Calculated properties

Rh8Ni [I4/mmm, tetragonal], (110) surface plane, film thickness 11.3 Å
functional: r2SCAN
E_surf: 2.6 J/m^2

Ca2Cu4GeAs3 [P-4m2, tetragonal], neutral As-on-Cu antisite defect (site 1 of 3), 30-atom host supercell
functional: PBEsol
electronic density of states near the Fermi level (within about 0.4 eV): 0.232 states/eV per atom

ordered Sb2S0.5Se0.5Te2 [Cm, monoclinic]
functional: HSE06@PBE
computed direct gap Eg,dir: 0.705 eV

Hf3RhCu2Al3 [P31m, trigonal], neutral Rh-on-Al antisite defect, 54-atom host supercell
functional: r2SCAN+SOC
electronic density of states near the Fermi level (within about 0.4 eV): 0.604 states/eV per atom

YI3 [R-3, rhombohedral]
functional: HSE06+D3
computed electronic band gap: 3.9 eV

Tl2SeI4 [I4/mmm, tetragonal], (101) surface plane, film thickness 11.7 Å
functional: HISS
remark: doubtful: it includes the strain energy of another functional's geometry
E_surf: 0.0 J/m^2

CaBi2HfO6 [R3, rhombohedral], Hg substitutional on Bi (site 2 of 2), 1 of 6 replaced
functional: PBEsol
net spin magnetization integrated over the cell: 1 μB
maximum atom-resolved spin moment: 0.181 μB

ordered Zr0.5Ti0.5NbNi2Si4 [I4mm, tetragonal]
functional: PBEsol
average volume per atom: 14 Å³ per atom

ordered La4Ge2.5Sn0.5 [I-4, tetragonal]
functional: HSE06
electronic density of states near the Fermi level (within about 0.4 eV): 0.313 states/eV per atom

V2O5 [Cc, monoclinic], neutral O vacancy defect (site 5 of 5), 28-atom host supercell
functional: r2SCAN
average outward relaxation of the first-neighbor shell around the defect: 1.379 angstrom
maximum change in position of a host atom: 1.380 angstrom

CaScCuSe3 [P21/m, monoclinic]
functional: MACE-MPA-0 (machine-learned potential)
bulk modulus: 50 GPa

Fe2Pt4Pd3 [C2/m, monoclinic]
functional: EAM (force field)
isotropic shear modulus μ (Hill approximation): 68.94 GPa
Young's modulus E in the Hill approximation: 190.0 GPa
Hill-averaged Poisson ratio: 0.378
longitudinal sound velocity vl (polycrystalline): 4.677 km s⁻¹
vt (polycrystal): 2.072 km s⁻¹
elastic Debye temperature θD: 289.4 K

ordered Rb0.5K0.5FeSe2 [C2, monoclinic], Sb substitutional on Se (5-fold site), 1 of 16 replaced
functional: B1WC
computed HOMO-LUMO gap: 0.928 eV
net spin magnetization integrated over the cell: 1 μB
maximum atom-resolved spin moment: 3.464 μB

HgO [P3221], Sb substituting for Hg, 1 in 12
functional: LDA
ΔE_sub: -1.4 eV

FeN4 [P-1], (110) surface, 7.1 Å film
functional: r2SCAN
E_surf: 1.7 J/m^2

Nb6O [C2/m, monoclinic], neutral Nb vacancy defect (site 2 of 2), Nb-rich environment, 28 atoms per supercell
functional: PBEsol
E_f: 3.2 eV

Pt4CuGa [C2/m, monoclinic], (100) surface plane, film thickness 11.0 Å
functional: SevenNet-0 (machine-learned potential)
E_surf: 1.5 J/m^2

B1 TiC, Na substitutional on Ti, 1 of 16 replaced
functional: SevenNet-l3i5 (machine-learned potential)
ΔE_sub: 7.3 eV

Mn2Ga2Si [P-3m1, trigonal], (0001) surface plane, film thickness 14.9 Å
functional: MS-B86bl
magnetic moment: 1.0 μB/atom

Ta5B2P [Fmmm, orthorhombic], Sn substitutional on Ta (4-fold site), 1 of 20 replaced
functional: r2SCAN
lattice parameter a: 8.720 angstrom
b-axis length: 8.690 angstrom
c: 11.56 angstrom
average distance from the impurity site to the 4 nearest atoms: 2.528 angstrom
relative change in volume per atom: 0.419 %

ordered Rb0.8K0.2F [I4/mmm, tetragonal], (100) surface plane, film thickness 3.9 Å
functional: HSE06
⟨dNN⟩: 2.584 angstrom
vertical distance between the film's topmost and bottommost nuclei: 2.169 angstrom
shortest interatomic distance: 2.496 angstrom

WSeTe, Ga substitutional on W in a sheet, 6.25% Ga doping
functional: r2SCAN
distance between the outermost atomic planes: 3.779 angstrom
average distance from the impurity site to the 8 nearest atoms: 2.883 angstrom
per-atom area change ΔA/A0: 1.571 %

In4N2PAs [P-42m, tetragonal], Si substitutional on P, 1 of 4 replaced
functional: HSE06
remark: doubtful: it includes the strain energy of another functional's geometry
ΔE_sub: 2.1 eV

alpha-Mn2O3 [Ia-3, cubic]
functional: r2SCAN
maximum atom-resolved spin moment: 3.566 μB
lab value: Mn2O3 (Pbca): ordered moment = 3.5 μB (for Mn, 2 K, neutron powder diffraction)